Simulation summary

Formula	Space group	System	Functional	Remark	Result	experiment
Rb₂CsIrCl₆	I4/m	-	rMS-RPBEl	-	formation energy per atom -1.3 eV per atom	-
InGa₂NAs₂	Cm	-	hybrid DFT (HSE06)	doubtful: it includes the strain energy of another functional's geometry	formation energy per atom -0.2 eV per atom	-
C15 NbCo2	Fd-3m	+3% biaxial strain in the (001) plane	OFR2	-	volume 13 Å3/atom	unstrained NbCo2 (Fd-3m): volume 12.95 Å³/atom (diffraction)
BaB₂SiSe₆	P1	-	DFT (PBEsol)	-	calculated direct band gap 2.174 eV	-
Hf₃Ti₂In	Cmmm	at 1.5 GPa	PET-MAD-S 1.6 (machine-learned potential)	without LO-TO splitting	maximum zone-center phonon frequency (no LO-TO splitting) 216 1/cm	-
InAlPSb	R3m	-	PBEsol0	-	calculated band gap 0.8 eV	-
Ba₂SrCd₂	P3̄m1	-	HISS+SOC	-	average DOS within approximately ±0.2 eV of the Fermi level 0.952 states/eV per atom	-
YPd	Cmcm	-	DFT (r2SCAN)	without LO-TO splitting	maximum zone-center phonon frequency (no LO-TO splitting) 169 1/cm	-
Na₃CrH₆	R3̄	-	hybrid DFT (HSE06)	doubtful	harmonic mean of the directional hole effective masses 1.511 mₑ	-
calcium hexafluoroplumbate (CaPbF₆)	R3̄	-	DFT (r2SCAN)	-	formation energy per atom -2.9 eV per atom	-
KHBr2	R-3m	-	hybrid DFT (HSE06)	-	calculated direct band gap 5.623 eV; harmonic mean of the directional hole effective masses 1.480 mₑ; VRH shear modulus G 1.73 GPa; E_VRH 4.88 GPa; elastic stiffness constant C11 10.73 GPa; elastic stiffness constant C12 7.09 GPa	-
TaBTe	R3̄m	-	r2SCAN+D3(BJ)	-	frequency of the lowest Γ-point optical mode (negative values denote imaginary frequencies) 77.43 1/cm	-
InAl3P3Sb	Amm2	-	PET-OMat-S (machine-learned potential)	without LO-TO splitting	maximum zone-center phonon frequency (no LO-TO splitting) 389 1/cm	-
Zr₂TaCN	C2	-	DFT (PBEsol)	-	Debye temperature from elastic constants 525.9 K	-
Na₃TeF	Pm3̄m	-0.8% biaxial strain in the (001) plane	WC	without LO-TO splitting	maximum zone-center phonon frequency (no LO-TO splitting) 260 1/cm	-
ZrPtIn	P6̄2m	-	DFT (PBEsol)	without LO-TO splitting	maximum zone-center phonon frequency (no LO-TO splitting) 209 1/cm	-
Al₄N₂AsSb	Pmm2	-	DFT-LDA	-	volume 16 Å3/atom	-
ZrTiCu	I4mm	-	DFT (r2SCAN)	-	calculated density 6.516 g/cm³; mean nearest-neighbour distance 2.724 angstrom; cell parameter a 3.075 angstrom; c-axis lattice parameter 10.93 angstrom; avg. NN distance at the Cu site (12 neighbors) 2.875 angstrom	-
LaFCl₂	P6₃/mmc	-	HSE06+D3	-	volume 24 Å3/atom	-
Pd₃MgIn₂	P3̄m1	-	DFT (r2SCAN)	-	average DOS within approximately ±0.4 eV of the Fermi level 0.342 states/eV per atom; formation energy referenced to the Pm3̄m phases of PdIn and PdMg -46.23 meV atom⁻¹	-
In₃N₂P	P3m1	+3% uniaxial strain along [11-20]	DFT-LDA	-	average DOS within approximately ±0.4 eV of the Fermi level 0.076 states/eV per atom	-
Sc3NiAl3Si2	P-62m	-	MACE-MPA-0 (machine-learned potential)	-	VRH shear modulus G 70.24 GPa; E_VRH 171.3 GPa; elastic stiffness constant C11 174.3 GPa; elastic stiffness constant C12 58.16 GPa; elastic stiffness constant C13 65.93 GPa; elastic stiffness constant C33 190.0 GPa	-
BaSrSn₂S₆	Amm2	-	DFT (PBEsol)	-	frequency of the lowest Γ-point optical mode (negative values denote imaginary frequencies) 33.16 1/cm	-
WVGe₂Si₂	Amm2	-	PET-OMat-S (machine-learned potential)	-	formation energy per atom -0.2 eV per atom	-
Ag₂TeS	Cmc2₁	-	mBEEF	-	average DOS within approximately ±0.2 eV of the Fermi level 0.072 states/eV per atom	-
MgY₂Li	P4mm	-	DFT (PBEsol)	-	calculated band gap 0.0 eV	-
delafossite CuAlO2	R-3m	+1% uniaxial strain along [0001]	rigid-ion Morse (force field)	-	total energy per atom referenced to zero strain 2.254 meV atom⁻¹; uniaxial normal stress (compression negative) 7.250 GPa	-
SrMg₂PtPb	I4mm	-	r2SCAN+SOC	-	calculated band gap 0.0 eV	-
Zn₄STe₃	Pmm2	-	DFT (r2SCAN)	-	maximum phonon frequency at Γ (simulation cell) 284.3 1/cm	-
Cu₃PtCd₈	Pm3̄m	-	DFT (PBEsol)	-	average DOS within approximately ±0.4 eV of the Fermi level 0.398 states/eV per atom; VRH shear modulus G 9.28 GPa; E_VRH 26.78 GPa; maximum phonon frequency at Γ (simulation cell) 176.7 1/cm; formation energy referenced to the Fm3̄m phases of PtCd₂ and CuCd₂ 7.642 meV atom⁻¹; Hill-averaged Poisson ratio 0.442	-
Pt₉Cd₂In	P3̄m1	-	PET-OMAD-S (machine-learned potential)	-	formation energy per atom -0.2 eV per atom	-
Na₂PtI₂Br₄	P1̄	-	HSE06+D3(BJ)	-	electron effective mass m* 1.02 mₑ	-